Simulation summary

crystal & symmetry & case & functional & remark & result & measured \\
\hline
YTaO₄ & P4̄m2 & at 9 GPa & GW (G₀W₀@PBE) & - & computed smallest direct gap 4.102 eV & YTaO4 (C2/c) at ambient pressure: optical gap = 5.0 eV (single crystal, absorption edge from Tauc plots of polarized transmittance) \\
AuInSn₂ & P3̄m1 & - & PBEsol & - & formation energy -0.11 eV/atom & - \\
Na₂AlInSi₄O₁₂ & C2 & (001) plane strained biaxially by +2.4%, remaining dimensions unchanged & PET-MAD-S 1.6 (machine-learned potential) & - & energy relative to the unstrained cell 9.435 meV/atom; mean in-plane stress, positive in tension 5.367 GPa & - \\
Mg₆CdZnO₈ & C2/m & +1.5% uniaxial deformation along [100] & PBE & - & computed smallest direct gap 2.500 eV & - \\
IrCo₃ & P6̄m2 & ε_biax = -1% in the (0001) plane & PBEsol & - & strain normal to the (0001) plane 0.638 % & - \\
Co₃InAlO₆ & Cm & - & r2SCAN & - & net magnetic moment 0.00 μB/atom & - \\
Hf₃Ti₂N₅ & R3̄m & +1% uniaxial deformation along [0001] & PBE & - & volume 10.9 Å³/atom & - \\
Sr2GaSbO6 & Fm-3m & -1% biaxial strain in the (110) plane & PET-MAD-S 1.6+D3(BJ) (machine-learned potential) & - & energy relative to the unstrained cell 2.806 meV/atom; mean in-plane stress, positive in tension -3.766 GPa & - \\
Al2O2Te & I4/mmm & - & MACE-MPA-0 (machine-learned potential) & - & lowest optical phonon at the zone centre (negative if imaginary) -78.13 cm⁻¹ & - \\
VWS3Se & P3m1 & - & TPSS & - & computed band gap 0.00 eV & - \\
ZrN & P6₃/mmc & - & PBE & doubtful & mean Fermi velocity 4.582 10⁵ m/s & - \\
In₂AlN₂Sb & Imm2 & - & PBEsol & - & formation energy -0.06 eV/atom & - \\